First-principles data

We ran PET-OMat-S (machine-learned potential) on WGeSi (space group I4mm) and found that its VRH shear modulus G is 138.1 GPa, its Young's modulus E in the Hill approximation is 332.9 GPa, its single-crystal elastic constant C11 is 325.9 GPa, its single-crystal elastic constant C12 is 136.8 GPa, its single-crystal elastic constant C13 is 91.96 GPa and its single-crystal elastic constant C33 is 404.0 GPa. We ran DFT-PBE on Ag incorporated on the Cu sublattice (Ag_Cu) in A-site-ordered perovskite Sn₄Cu₃SrO₁₂ (1 in every 6 substituted) (remark: doubtful) and found that its avg. dopant–NN distance (4 neighbors) is 2.156 Å. When a two-dimensional structure of 3R-moly disulfide (1 monolayer) is calculated with optB86b-vdW, the electron affinity (EA) is 4.3 eV. In experiments on MoS2 (P63/mmc), the electron affinity is 4 eV. We ran SevenNet-l3i5 (machine-learned potential) on GaIn₂As₃ (112̄0) (space group P3m1, no. 156) (4.2 Å thick) and found that its surface energy σ is 0.4 J m-2. When Sb incorporated on the Se sublattice (Sb_Se) (site 2 of 3) in Hg₂SSe (space group P3m1, no. 156) (1 in every 9 substituted) is calculated with DFT-PBE (remark: doubtful: the moment doesn't fit the electron count, so bands are partly filled on this k-mesh), the total spin moment m_s of the cell is 0.683 μB and the largest on-site spin moment is 0.097 μB. We ran DFT-r2SCAN on a film, in (112̄0) orientation, of AuPd (≈8-Å-thick layer, film plane {110} in the underlying cubic frame) and found that its computed bandgap energy is 0.0 eV. We ran AM05 on TiHfN₂ (space group C2/m, no. 12) (remark: doubtful: it includes the strain energy of another functional's geometry) and found that its ΔE_f is -1.8 eV per atom. We ran DFT-PBEsol on Ni incorporated on the Ag sublattice (Ni_Ag) in NaCl-type silver monochloride (1 in every 16 substituted) and found that its total spin moment m_s of the cell is 1.064 μB and its largest on-site spin moment is 1.031 μB. When a neutral Ge vacancy (V_Ge) (site 1 of 6) in SnSiGe₂ (space group Pm, no. 6) (calculated in a cell of 24 atoms) is calculated with DFT-r2SCAN, the mean density of states in a window of roughly ±0.4 eV centred on E_F is 0.151 states/eV per atom. When a neutral Te-on-In antisite (site 1 of 4) in In4Te2SeS (space group P3m1) (32-atom cell, from the pure elements) is calculated with PET-OMat-S+D3(BJ) (machine-learned potential), the energy of formation is 1.9 eV. We ran DFT-PBE on Zn incorporated on the Al sublattice (Zn_Al) (next to 6 Al and 6 Ti) in HfGa2-type Al₂Ti (1 in every 16 substituted) and found that its lattice constant a is 3.967 Å, its lattice constant c is 24.23 Å, its avg. dopant–NN distance (12 neighbors) is 2.819 Å and its change in cell volume per atom is -0.308 %. When MoWGeSi₃ (010) (space group Amm2, no. 38) (9.1 Å thick) is calculated with DFT (LDA) (remark: doubtful: it includes the strain energy of another functional's geometry), the surface energy σ is 2.4 J m-2. When a film, in (001) orientation, of scandium(III) nitride (approximately 11 Å thick, with Al on the outermost Sc sites) is calculated with WC, the computed bandgap energy is 0.2 eV. When P incorporated on the Mo sublattice (P_Mo) in MoSiC₂ (space group P4̄m2, no. 115) (1 in every 8 substituted) is calculated with DFT-PBEsol, the mean density of states in a window of roughly ±0.4 eV centred on E_F is 0.612 states/eV per atom. When NbSnS4 (space group P2/m) is calculated with PBE+D3(BJ), the mean density of states in a window of roughly ±0.2 eV centred on E_F is 0.444 states/eV per atom. When the (100) surface of KCu3S2 (space group C2/m) (6.6 Å film) is calculated with PBE+D3, the electron work function is 3.3 eV. We ran PBE+D3(BJ) on a sheet of Hf2S2SeTe (space group Pm) (1 layer) (remark: doubtful) and found that its electron work function is 4.9 eV. When a neutral C vacancy (next to 6 Ta) in Ta2Nb2C3 (space group R3m) (28-atom cell, from the pure elements) is calculated with DFT-r2SCAN (remark: doubtful: it includes the strain energy of another functional's geometry), the energy of formation is 1.8 eV. When the (11-20) surface of Y2ScAlO6 (space group P-6m2) (7.0 Å film) is calculated with LAK, the electron affinity (EA) is 1.7 eV. We ran PET-MAD-S 1.6 (machine-learned potential) on HgTaS₂ (112̄0) (space group R3̄m, no. 166) (9.9 Å thick) and found that its surface energy σ is 0.5 J m-2. We ran LAK on neutral interstitial O (Oᵢ) in TiGeO₄ (space group P4̄2₁m, no. 113) (24-site supercell, all Δμ = 0 relative to the elemental phases) (remark: doubtful: it includes the strain energy of another functional's geometry) and found that its energy of formation is 2.4 eV. We ran DFT-PBE on Cd incorporated on the In sublattice (Cd_In) in CuAu-ordered GaInSb₂ (doped with 25% cadmium) and found that its lattice constant a is 4.514 Å, its lattice constant c is 6.466 Å, its avg. dopant–NN distance (4 neighbors) is 2.802 Å and its change in cell volume per atom is -0.831 %. When a sheet of Hf3SnS6Se2 is calculated with SCAN, the electron affinity (EA) is 6.1 eV. When a sheet of TaS2 is calculated with DFT-PBEsol, the electron work function is 5.1 eV. When Ti6BSi2 (space group P-62m) is calculated with DFT-PBE, the lattice constant a is 6.789 Å, the lattice constant c is 3.315 Å, the mass density is 4.445 g cm⁻³, the average nearest-neighbor distance is 2.503 Å and the mean B–neighbor distance (6 nearest neighbors) is 2.318 Å. Measurements on it find a = 6.803, c = 3.337 Å (polycrystal, 295 K, X-ray diffraction). When niobium monophosphide (110) (space group I4₁md, no. 109) (5.9 Å thick) is calculated with MS2, the electron work function is 3.8 eV. When a neutral Nb-on-Ta antisite (Nb_Ta) in NbTaN (space group P3m1, no. 156) (calculated in a cell of 27 atoms) is calculated with RPBE, the mean density of states in a window of roughly ±0.4 eV centred on E_F is 0.415 states/eV per atom. We ran DFT (LDA) on a sheet of MoSSe (space group P63mc) (1 layer) and found that its computed bandgap energy is 1.8 eV. As measured, MoSSe (P3m1) has an optical gap of 1.78 eV (film, 1 layer, 0 K, photoluminescence of the neutral exciton). When a neutral W vacancy (V_W) in WTaC (space group P3m1, no. 156) (27-site supercell, all Δμ = 0 relative to the elemental phases) is calculated with MS2 (remark: doubtful: it includes the strain energy of another functional's geometry), the energy of formation is 3.4 eV. We ran PET-OMAD-S+D3(BJ) (machine-learned potential) on a two-dimensional structure of MoWS₂Se₂ (space group Pm, no. 6) (1 monolayer) and found that its cleavage energy E_cl is 0.9 J m-2. When Pd incorporated on the Cu sublattice (Pd_Cu) in CuCoSi₄ (space group R3̄m, no. 166) (1 in every 4 substituted) is calculated with vdW-DF-C09 (remark: doubtful: it includes the strain energy of another functional's geometry), the energy of substitution is -1.0 eV. When Pb2STe (space group P4/mmm) is calculated with DFT-r2SCAN, the volume per atom is 31 Å3/atom.